Benchmark for Tl2CdSnTe4 (I-42m)

### Volume
| source | value | notes |
|---|---|---|
| expt. | 32.02 Å³/atom | 175 K, diffraction |
| HSE06 hybrid DFT | 33.94 Å³/atom | calculated |
| MACE-MPA-0 (machine-learned potential) | 35.22 Å³/atom | calculated |
| GGA-PBEsol | 31.27 Å³/atom | calculated |
| HSEsol | 31.82 Å³/atom | calculated |
| r2SCAN meta-GGA | 33.99 Å³/atom | calculated |
| SevenNet-0 (machine-learned potential) | 34.66 Å³/atom | calculated |
| HSE06+D3 | 30.59 Å³/atom | calculated |
| PET-MAD-S 1.6 (machine-learned potential) | 33.89 Å³/atom | calculated |
| GGA-PBE | 34.51 Å³/atom | calculated |
| r2SCAN+rVV10 | 32.66 Å³/atom | calculated |

### Lattice constant a
| source | value | notes |
|---|---|---|
| expt. | 8.425 Å | 175 K, diffraction |
| GGA-PBE | 8.69 Å | calculated |

### Lattice constant c
| source | value | notes |
|---|---|---|
| expt. | 7.217 Å | - |
| GGA-PBE | 7.31 Å | calculated |